crystal; symmetry; system; lab value; functional; remark; V/N [Å^3/atom]
Hg3ZnS4; Amm2; -; -; Stillinger-Weber (force field); -; 23.7
ordered Ni2Si0.5Ge0.5; Pmn2_1; -; -; hybrid DFT (HSE06); -; 11.1
La3Pd4Cd4; Immm; -; -; hybrid DFT (HSE06); -; 23.4
V2Cu; Fmmm; (001)-plane biaxial strain: +0.8%; -; SG4; -; 12.6
CoCu6Al7; P2/m; (001)-plane biaxial strain: -0.75%; -; DFT (r2SCAN); -; 12.6
Al2BiO5; C2/c; -; -; DFT (PBEsol); -; 11.1
CdHgSSe; Pmm2; -; -; Stillinger-Weber (force field); -; 26.4
La2Ru2GaSi; P4mm; -; -; PET-OMat-S (machine-learned potential); -; 22.4
Mg6SnO8; Fm-3m; -; -; MACE-MPA-0 (machine-learned potential); -; 10.9
VTiTaGe3; Imm2; pressurized to 5 GPa; -; MACE-MPA-0 (machine-learned potential); -; 16.2
La3O8; P-62m; -; -; hybrid DFT (HSE06); -; 18.1
Rb2PdHg2Cl8; C2/m; -; volume = 27.85 Å³/atom (diffraction); DFT (PBEsol); -; 27.5
ScInS2; R3m; -; -; TPSSh; -; 22.4
SnGeSSe3; P21/m; -; -; r2SCAN+D3(BJ); -; 23.9
Ag5Au2SnSb; Imm2; -; -; DFT (r2SCAN); doubtful: it relaxed to a cell whose proportions differ from the given one's by over 8%; 20.7
Mg2In6N; Fm-3m; -; -; DFT (r2SCAN); -; 23.3
BaSrAgBi; F-43m; -1% biaxial strain in the (111) plane; -; DFT (PBEsol); -; 32.9
BaSrFe4O8; P-31m; -; volume = 14.83 Å³/atom (diffraction); PET-OMat-S (machine-learned potential); not the ground state; 15.6
Pb2CdHgSe4; I-42m; -; -; DFT (r2SCAN); -; 34.4
alpha-LiBi; -; -; -; DFT (r2SCAN); -; 23.6
Hf2Ti3CN4; I4mm; -; -; DFT (r2SCAN); -; 10.6
C22F14 (perfluoropentacene); C2/m; pressurized to 4 GPa; C22F14 (C2/m) at ambient pressure: volume = 12.50 Å³/atom (diffraction); r2SCAN+D3(BJ); -; 10.4
Ca3Ag4In2; C2/m; under uniaxial strain of -2.4% in the [100] direction; -; DFT (PBEsol); -; 23.5
C4H9NO4Se; Pc; (001)-plane biaxial strain: +1.6%; -; PET-OMat-S+D3(BJ) (machine-learned potential); -; 9.8